DFT results

cesium copper antimonide Cs₅CuSb₂ (space group No. 166), (112̄0)-oriented surface, 15.9 Å film by HSE03 → theoretical minimum direct energy gap 0.553 eV
(010) Mg₂Zn₃S₄Se surface (space group No. 44), 7.8 Å film by HSE06 → theoretical minimum direct energy gap 3.438 eV
(100) In₅P₄Sb surface (space group No. 44), 8.5 Å film by r2SCAN → theoretical minimum direct energy gap 1.475 eV
MgSO4 (space group I-4) by HSEsol → theoretical minimum direct energy gap 7.440 eV
RbBS3 (space group P21/c), (001) surface, 11.2 Å film by PBEsol → theoretical minimum direct energy gap 2.182 eV
IrAsTe, (010) thin film, about 12 Å thick, with Se for the outermost Te by optB88-vdW → theoretical minimum direct energy gap 0.839 eV
magnesium beryllium zinc oxide MgBeZn₂O₄ (space group No. 121), (100)-oriented surface, 8.8 Å film by HSE06 → theoretical minimum direct energy gap 2.061 eV
(100) Cd₂SnSiAs₄ surface (space group No. 82), 6.0 Å film by HSE06 → theoretical minimum direct energy gap 1.573 eV
(010) Pb₂SeTe surface (space group No. 12), 17.8 Å film by HSE06 → theoretical minimum direct energy gap 1.250 eV; vs observed: bulk PbSe0.5Te0.5 (alloy, Fm-3m): band gap 0.3 eV (300 K, optical gap)
(010) ZnSnAsSb surface (space group No. 9), 8.6 Å film by HISS+SOC → theoretical minimum direct energy gap 1.376 eV
bismuth telluride Bi₂Te₃ (space group No. 160) by HSE06+D3 → theoretical minimum direct energy gap 0.710 eV, mh* (harmonic average over directions) 0.224 mₑ; vs observed: Bi2Te3 (R-3m): smallest direct gap 0.18 eV, hole mass 0.2 m_e (300 K)
rock salt PbPo by PBEsol → theoretical minimum direct energy gap 0.256 eV
Pb4SnS4Se (space group Cm), (010) surface, 4.2 Å film by HSE06 → theoretical minimum direct energy gap 2.279 eV
sodium gold oxide NaAuO₂ (space group No. 63), (100)-oriented surface, 7.2 Å film by r2SCAN → theoretical minimum direct energy gap 1.712 eV
Ga₂Al₂NP₃ (space group No. 8) by HSE06 → theoretical minimum direct energy gap 1.182 eV
iridium fluoride IrF₃ (space group No. 167), (112̄0)-oriented surface, 4.9 Å film by HISS+SOC → theoretical minimum direct energy gap 3.355 eV
NaAlP₂Se₆ (space group No. 5) by HSE06+D3 → theoretical minimum direct energy gap 3.090 eV
(100) BaBiS₂F surface (space group No. 129), 6.3 Å film by HSE06 → theoretical minimum direct energy gap 0.912 eV
(101) Hg₂SiTe₄ surface (space group No. 121), 11.1 Å film by HISS → theoretical minimum direct energy gap 2.224 eV
(010) Cd₃ZnS₃Te surface (space group No. 8), 8.3 Å film by HSE06 → theoretical minimum direct energy gap 2.686 eV
potassium copper niobium selenide K₂CuNbSe₄ (space group No. 70), (010)-oriented surface, 13.4 Å film by HSE06 → theoretical minimum direct energy gap 2.265 eV
sodium iridium sulfide NaIrS₂ (space group No. 164), (112̄0)-oriented surface, 7.3 Å film by SCAN+rVV10 → theoretical minimum direct energy gap 0.628 eV
Mg₂Cd₂STe₃ (space group No. 8) by r2SCAN → theoretical minimum direct energy gap 1.736 eV
RuAl2 (space group Fddd) by HSE12s → theoretical minimum direct energy gap 1.640 eV